| Compound | Space group | Case | Method | Remark | Magnetic moment per atom [Bohr magnetons per atom] | measured |
|---|---|---|---|---|---|---|
| Ruddlesden–Popper bilayer strontium ruthenate | No. 139 | - | TPSS | - | 0.34 | - |
| FeS3U | No. 63 | +2.4% uniaxial strain along [001] | WC | - | 0.40 | - |
| HfN4VZr2 | No. 5 | spins alternating (110) planes | hybrid DFT (HSE06) | - | 0.00 | - |
| NpBr4 | I41/amd | - | PBEsol+U | - | 0.60 | - |
| Co5FeGa2 | No. 139 | -1% uniaxial strain along [100] | DFT (PBEsol) | - | 1.13 | - |
| ordered TiMnIrGa0.5Al0.5 | No. 115 | - | DFT (LDA) | - | 0.22 | - |
| Br2CuFeI2 | No. 1 | -1% biaxial strain in the (010) plane | DFT (r2SCAN) | - | 0.00 | - |
| USiS | P4/nmm | +2.4% biaxial strain in the (001) plane, other dimensions held | LDA (VWN) | - | 0.56 | - |
| Fe5GeV4 | No. 123 | - | DFT (PBEsol) | - | 0.31 | - |
| AlErH6 | No. 166 | - | hybrid DFT (HSE06) | - | 0.38 | - |
| Co5W | No. 65 | - | BLYP | - | 0.61 | - |
| Fe2P2O7 | C2/m | - | hybrid DFT (HSE06) | - | 0.73 | - |
| Cr3Cu2SbSe8 | No. 166 | spins parallel | WC | - | 0.56 | - |
| CoIr9Ru2 | No. 123 | +1.2% biaxial strain in the (001) plane | DFT (r2SCAN) | doubtful | 0.19 | - |
| Ca3Co2O6 | No. 167 | - | hybrid DFT (HSE06) | - | 0.36 | saturation moment per atom = 0.4364 μB (Ca3Co2O6-type chain structure, magnetization) |
| Sc3Cu4 | I4/mmm | +1.6% biaxial strain in the (001) plane, other dimensions held | DFT (PBEsol) | - | 0.08 | - |
| Fe2Co7Ni3 | Cm | - | DFT (PBEsol) | - | 1.52 | - |
| TaVS2Se2 | R3m | on the lattice of TaMoS2Se2 | r2SCAN+D3(BJ) | - | 0.17 | - |
| FePt4Zr | No. 216 | - | GAM | - | 0.52 | - |
| WCr2PtN | P4/mmm | - | DFT (r2SCAN) | - | 0.00 | - |
| CoFe2 | No. 164 | - | hybrid DFT (HSE06) | - | 2.53 | - |
| Co2Ga3RuSc3 | No. 189 | - | DFT (PBEsol) | doubtful | 0.06 | - |
| Fe2InO | No. 141 | - | DFT (PBEsol) | not the ground state | 0.00 | - |
| Ni3Pt | P63/mmc | - | optPBE-vdW | - | 0.58 | Ni0.75Pt0.25 (alloy): saturation moment per atom = 0.44 μB |